Simulation summary

Ta$_{4}$CO [C2/m]
functional: DFT (PBEsol)
bulk modulus K: 265 GPa

Cd4S3O [P-43m]
functional: PET-OMat-S (machine-learned potential)
bulk modulus K: 60 GPa

Rb$_{2}$CdF$_{4}$ (rubidium cadmium fluoride) [I4/mmm]
functional: DFT (PBEsol)
bulk modulus K: 41 GPa

Al$_{2}$Ga$_{3}$P$_{3}$Sb$_{2}$ [R3m]
functional: DFT (PBEsol)
bulk modulus K: 67 GPa

intermetallic Pt$_{4}$Pd$_{6}$LiZn [I4/mmm]
functional: MACE-MPA-0 (machine-learned potential)
bulk modulus K: 164 GPa

double perovskite TaLaCa$_{2}$O$_{6}$
functional: MACE-MPA-0+D3(BJ) (machine-learned potential)
bulk modulus K: 132 GPa

Pb$_{5}$SSe$_{2}$Te$_{2}$ [R3m]
functional: DFT (PBEsol)
bulk modulus K: 51 GPa

HgCdZn$_{6}$Se$_{8}$ (mercury cadmium zinc selenide) [P-42m]
functional: DFT (PBEsol)
bulk modulus K: 61 GPa

ZrTaV$_{2}$Ge$_{2}$ (zirconium tantalum vanadium germanide) [P4mm]
functional: DFT (PBEsol)
bulk modulus K: 184 GPa

MgAgAs [P4/nmm]
functional: PET-MAD-S 1.6 (machine-learned potential)
bulk modulus K: 71 GPa

AlN (aluminum nitride)
functional: r2SCAN meta-GGA
bulk modulus K: 212 GPa
expt.: bulk modulus 201 GPa

intermetallic Zr$_{3}$Ag$_{2}$AuAl$_{3}$ [P-62m]
functional: DFT (PBEsol)
bulk modulus K: 126 GPa

CsK3S2 [P-4m2]
functional: DFT (PBEsol)
bulk modulus K: 19 GPa

scheelite-type ScVO4 [I41/a]
functional: PET-OMAD-S (machine-learned potential)
bulk modulus K: 168 GPa
expt.: ScVO4 (zircon, I41/amd): bulk modulus 178 GPa (300 K, high-pressure powder XRD)

intermetallic CaLaRh$_{2}$ [Fm-3m]
functional: HSE06 hybrid DFT
bulk modulus K: 83 GPa

intermetallic TiAu$_{2}$Cu [P4/mmm]
functional: PET-OMat-S (machine-learned potential)
bulk modulus K: 139 GPa